{"formula": "CaF2", "sg": "Fm-3m", "case": "+1% uniaxial strain along [001]", "xc": "PBE", "computed direct band gap [eV]": 7.600, "experiment": "unstrained CaF2 (Fm-3m): smallest direct gap = 12.1 eV (far-UV reflectance)"}